DFT results

Calculations on ordered CuSiAsSe0.25S0.75 (space group Cm, monoclinic) with DFT-HSE06 yield a theoretical band gap with spin-orbit coupling of 1.22 eV, a density of 4.43 g/cm³ and an energy above competing phases of 2 meV/atom.

With HSEsol, we obtain for Ba24In15P32Sb (space group P1, triclinic) a theoretical band gap with spin-orbit coupling of 1.23 eV, a density of 4.82 g/cm³ and an energy above competing phases of 21 meV/atom.

Calculations on F24Mg7RuZn4 (space group Pmmm, orthorhombic) with DFT-HSE06 yield a theoretical band gap with spin-orbit coupling of 3.50 eV.

With DFT-HSE06, we obtain for Na2Si25C24H15I (space group P1, triclinic) a theoretical band gap with spin-orbit coupling of 3.71 eV.

Calculations on Hf6Li7MgN12Sc (space group C2, monoclinic) with DFT-HSE06 yield a theoretical band gap with spin-orbit coupling of 2.21 eV.

With HSEsol, we obtain for GaMg8Se12Zn3 (space group Cm, monoclinic) a theoretical band gap with spin-orbit coupling of 1.07 eV.

Calculations on Cu3NaSe8Sn2Zn2 (space group P-4, tetragonal) with DFT-HSE06 yield a theoretical band gap with spin-orbit coupling of 1.01 eV.

With HSEsol, we obtain for AsGa16In8N23 (space group Pm, monoclinic) a theoretical band gap with spin-orbit coupling of 1.76 eV, a density of 6.65 g/cm³ and an energy above competing phases of 70 meV/atom.

With DFT-HSE06, we obtain for Ge16O47TeTi8 (space group P1, triclinic) a theoretical band gap with spin-orbit coupling of 2.64 eV, a density of 4.27 g/cm³ and an energy above competing phases of 55 meV/atom.

With r2SCANh, we obtain for WTe3O12 (space group P-1) a theoretical band gap with spin-orbit coupling of 3.48 eV, a density of 6.74 g/cm³ and an energy above competing phases of 13 meV/atom.

With r2SCANh, we obtain for Ag16Ge8Hg7PdS32 (space group P1, triclinic) a theoretical band gap with spin-orbit coupling of 1.55 eV and an energy above competing phases of 19 meV/atom.

Calculations on Ca2MnMo7NaO32Sr5 (space group P-4, tetragonal) with DFT-HSE06 yield a theoretical band gap with spin-orbit coupling of 2.40 eV.

Calculations on Ag7Al16BiCu8S32 (space group Cmm2, orthorhombic) with DFT-r2SCAN yield a theoretical band gap with spin-orbit coupling of 1.10 eV.

With DFT-HSE06, we obtain for BrCdCl2Rb (space group P4/mbm, tetragonal) a theoretical band gap with spin-orbit coupling of 3.12 eV.

Calculations on PoTe15O48 (space group R-3) with r2SCANh yield a theoretical band gap with spin-orbit coupling of 2.58 eV, a density of 6.52 g/cm³ and an energy above competing phases of 27 meV/atom.

Calculations on BiGa24In8P31 (space group R3m, rhombohedral) with r2SCANh yield a theoretical band gap with spin-orbit coupling of 1.72 eV, a density of 4.49 g/cm³ and an energy above competing phases of 42 meV/atom.

Calculations on Be6CuS14SnZn6 (space group R3, rhombohedral) with r2SCANh yield a theoretical band gap with spin-orbit coupling of 1.23 eV, a density of 3.62 g/cm³ and an energy above competing phases of 96 meV/atom.

Calculations on PbZnH6F12 (space group R-3) with DFT-HSE06 yield a theoretical band gap with spin-orbit coupling of 5.76 eV.

With HSEsol, we obtain for AsGe9Mg8N31Sn7Zn8 (space group P1, triclinic) a theoretical band gap with spin-orbit coupling of 2.13 eV and a density of 5.65 g/cm³.

With DFT-HSE06, we obtain for Bi6IrO36Sc5Te6 (space group P321, trigonal) a theoretical band gap with spin-orbit coupling of 2.12 eV.

Calculations on Mn3Sc2Te3O18 (space group R32) with DFT-HSE06 yield a theoretical band gap with spin-orbit coupling of 3.94 eV.

Calculations on In16NiO55Sn16 (space group P-43m, cubic) with DFT-HSE06 yield a theoretical band gap with spin-orbit coupling of 1.73 eV.

Calculations on Bi8O19Sr8 (space group P2_1/m, monoclinic) with r2SCANh yield a theoretical band gap with spin-orbit coupling of 1.89 eV, a density of 6.53 g/cm³ and an energy above competing phases of 15 meV/atom.

Calculations on TlSr7Ag8SiO4(AsO4)7 (space group Cm) with r2SCANh yield a theoretical band gap with spin-orbit coupling of 2.33 eV, a density of 5.63 g/cm³ and an energy above competing phases of 43 meV/atom.

With DFT-HSE06, we obtain for Mg6N9NbSb2 (space group C2/m, monoclinic) a theoretical band gap with spin-orbit coupling of 2.81 eV.

Calculations on Al7Ba16InS40Sb7Ta (space group Cm, monoclinic) with HSEsol yield a theoretical band gap with spin-orbit coupling of 1.59 eV, a density of 4.17 g/cm³ and an energy above competing phases of 26 meV/atom.

With DFT-HSE06, we obtain for Hf7AsO16 (space group P1) a theoretical band gap with spin-orbit coupling of 3.43 eV.

With DFT-HSE06, we obtain for La12NaO24Sn2V (space group R3, rhombohedral) a theoretical band gap with spin-orbit coupling of 1.54 eV.

With r2SCANh, we obtain for Cs7CuI8O48Sn8 (space group P3, trigonal) a theoretical band gap with spin-orbit coupling of 1.60 eV, a density of 4.68 g/cm³ and an energy above competing phases of 75 meV/atom.

Experimentally, Ca4Bi6O13 (Amm2) has a band gap of 2.82 eV (powder, diffuse reflectance). With DFT-HSE06, we obtain for Ca4Bi6O13 (space group Amm2) a theoretical band gap with spin-orbit coupling of 2.87 eV, a density of 7.15 g/cm³ and an energy above competing phases of 12 meV/atom.

With r2SCANh, we obtain for B8Nb7O32Tc (space group I-42m, tetragonal) a theoretical band gap with spin-orbit coupling of 2.16 eV, a density of 5.30 g/cm³ and an energy above competing phases of 36 meV/atom.

Calculations on Al6GeMgP8 (space group Pmn2_1, orthorhombic) with DFT-HSE06 yield a theoretical band gap with spin-orbit coupling of 2.07 eV.